Computed values

formula & space group & case & experiment & method & remark & calculated smallest direct gap [eV] \\
\hline
cubic Sr2Si & Fm-3m & - & - & PBE0@PBE & - & 1.435 \\
TaNbO5 & P21/m & - & - & HSE06@PBE & - & 4.833 \\
HfSnS$_{3}$Se & P3m1 & - & - & LDA & - & 1.074 \\
rocksalt lead(II) telluride & - & - & smallest direct gap 0.32 eV (rocksalt, 300 K) & HSE06@PBE & - & 0.974 \\
Mo2S2SeTe & P3m1 & - & - & SCAN & - & 0.513 \\
Rb$_{2}$Se$_{3}$ & Cmc2$_{1}$ & - & - & RPBE & - & 0.953 \\
Ga$_{2}$SeS & P$\bar{6}$m2 & -3.6% biaxial strain in the (0001) plane & - & GW (G₀W₀@PBE) & - & 3.238 \\
rutile (titania) & - & -2% biaxial strain in the (001) plane & unstrained TiO2 (rutile, P42/mnm): smallest direct gap 3.2 eV & GFN1-xTB (tight binding) & - & 1.432 \\
SnGe$_{3}$Se$_{3}$Te & Pm & - & - & B3LYP & - & 1.321 \\
AlScGa$_{6}$N$_{8}$ & C2/m & - & - & PBEsol & - & 0.935 \\
Al$_{2}$B$_{2}$N$_{3}$P & P$\bar{6}$m2 & - & - & HSE06 & - & 0.869 \\
Ca3CdF8 & Cmmm & -3% uniaxial strain along [001], other dimensions held & - & PBE & - & 5.230 \\
cubic double perovskite caesium silver indium bromide & - & - & optical gap 2.36 eV (powder, diffuse reflectance) & r2SCAN & - & 0.763 \\
Cd$_{3}$SeTe$_{2}$ & I$\bar{4}$m2 & -1.2% uniaxial strain along [100] & - & PBE & - & 0.387 \\
SnPbZr$_{2}$O$_{6}$ & P4/mmm & - & - & HSE06@PBE & - & 3.112 \\
4H-carborundum & P6$_{3}$mc & +3.6% shear strain between [11-20] and [1-100] & unstrained SiC (3C, F-43m): smallest direct gap 6.0 eV (298 K) & LDA & - & 3.152 \\
ScGe$_{2}$SbTe$_{5}$ & P3m1 & +1.5% biaxial strain in the (0001) plane & - & GLLB-SC & - & 0.707 \\
monoclinic InSe & C2/m & - & InSe (hexagonal layered): smallest direct gap 1.4 eV & GW (G₀W₀@LDA) & - & 1.783 \\
baddeleyite-type hafnium dioxide & - & - & smallest direct gap 5.61 eV (monoclinic, powder, 300 K, diffuse reflectance) & mBJ & - & 5.707 \\
CaSnTi2O6 & P4/mmm & - & - & HSE06 & - & 2.790 \\
Sr$_{2}$ZrTiO$_{6}$ & Fm$\bar{3}$m & - & - & PBE & - & 2.427 \\
BaPI & Cc & - & - & PW91 & doubtful: the gap is so narrow that the bands may be crossed or inverted & 0.175 \\
Cs$_{2}$Pb$_{2}$Cl$_{3}$Br$_{3}$ & P4mm & - & CsPbBr1.5Cl1.5 (alloy, Pnma): band gap 2.72 eV & HSE06@PBE & - & 2.676 \\
calcium nitride fluoride & P$\bar{3}$m1 & - & - & HSE06@PBE & - & 2.710 \\